DFT results

Crystal; Symmetry; System; Functional; Computed band gap [eV]; observed
ordered InSe0.5S0.5; Cm; -; r2SCAN0; 2.73; -
Cs2H2FCl3; Fmm2; -; ωB97X; 10.45; -
La3RuZn2; P4/mmm; -2.4% biaxial strain parallel to (001), zero out-of-plane strain; LDA; 0.00; -
AsPO2F6; P-1; -; r2SCAN+rVV10; 5.72; -
rubidium dichloroiodate (RbICl2); P63/mmc; -; DD-r2SCANH; 5.46; -
Ba3CaP4As4; Cm; -; BEEF-vdW; 0.00; -
ScAl2Si2; P-3m1; -; r2SCAN-L; 0.00; -
silicon monophosphide (SiP); R-3m; -; revPBE0; 1.74; SiP (Cmc21): band gap = 1.71 eV
AgBrCl; P21/m; +1% strain applied along the [010] axis; rVV10; 0.00; -
InGaAlSb2As; Cc; -; GW (G0W0@HSE06); 1.33; -
TiGeO4; Cmmm; -; HSE06; 2.90; -
Al5BN6; P31m; +2% strain applied along the [0001] axis; DD-RSH-CAM; 6.68; -
In3Ga2P4Sb; Cm; strained +2.25% in shear between [100] and [010]; HSE06; 1.17; -
Li2Be2PAs; P4mm; -; rSCAN; 1.42; -
InClBr2; P1; -; rVV10; 2.13; -
Sc3Ni2Zn; P4/mmm; -; optB88-vdW; 0.00; -